Simulation summary

Q: What does PBEsol give for RuFe2Pd (P4/mmm) (at 4 GPa) (remark: doubtful)?
A: The dilatation ΔV/V is -1.989 %.

Task: estimate the LDA result for a nanosheet of Zn2NBr (+2% equibiaxial in-plane strain) (remark: doubtful).
Answer: ionization energy 4.36 eV

Q: What does PBEsol give for MoCr3O8 (Cmmm)?
A: The net spin moment is 0.66 μB per atom.

Q: What does PBE+D3 give for GeSi2O6 (C2) (under biaxial strain of -4.5% in the (001) plane)?
A: The electron effective mass m* is 0.51 mₑ.

Q: What does PBE give for CaPbHf2O6 (P4/mmm) (remark: doubtful)?
A: The orientationally averaged effective hole mass (harmonic average) is 1.840 mₑ.

Task: estimate the PBEsol result for FeCoNi6 (R-3m).
Answer: electronic DOS in a window of about ±0.2 eV centered on the Fermi energy 1.205 states/eV per atom, spin polarization near the Fermi level -64.72 % and maximum site-projected spin moment 2.771 Bohr magnetons

Q: What does MACE-MPA-0 (machine-learned potential) give for Cd4GeSiO8 (I-4)?
A: The bulk modulus is 85 GPa.

Task: estimate the PBEsol result for Ga2AlP3 (I-4m2) (using the Ga2AlAs3 cell parameters).
Answer: C13 26.06 GPa, C33 94.70 GPa, C44 53.87 GPa, Poisson's ratio (Voigt–Reuss–Hill average) 0.148, longitudinal wave velocity of the polycrystalline aggregate 5.875 km/s and transverse sound velocity vt of the polycrystalline aggregate 3.778 km/s

Task: estimate the HSE06 result for In3Ga3WO12 (R3).
Answer: calculated band-gap energy 3.49 eV

Q: What does PBE give for a sheet of FeGa2S4 (+0.75% biaxial strain in its plane)?
A: The work function φ is 4.18 eV.

Task: estimate the MACE-MPA-0 (machine-learned potential) result for ilmenite-type magnesium metagermanate (R-3).
Answer: atomic volume 10.1 Å3/atom
Experiment gives it a volume of 9.67 Å³/atom (diffraction).

Task: estimate the PBE result for Ta7NbC8 (C2/m) (-1% biaxial strain in the (001) plane).
Answer: electronic DOS in a window of about ±0.4 eV centered on the Fermi energy 0.318 states/eV per atom, strain energy 4.647 meV/atom and average in-plane stress (tensile positive) -6.631 GPa

Task: estimate the PBEsol result for Mg2CdZn3Se6 (P3m1) ((11-20) biaxial strain, ε∥ = +1%, ε⊥ = 0).
Answer: electron effective mass m* 0.11 mₑ

Task: estimate the GLLB-SC result for ZrPCl (P3m1) (remark: doubtful).
Answer: electron effective mass m* 1.26 mₑ

Q: What does PBE give for Co2AgAl (P-6m2)?
A: The orientation-averaged ρλ product is 11.70 10⁻¹⁶ Ω m², the resistivity–mean free path product in the basal plane is 11.77 10⁻¹⁶ Ω m² and the ρλ figure of merit for c-axis transport is 11.57 10⁻¹⁶ Ω m².

Q: What does LDA give for ScGe2SbTe5 (P3m1) (-1.5% biaxial strain in the (0001) plane)?
A: The electron effective mass m* is 0.60 mₑ.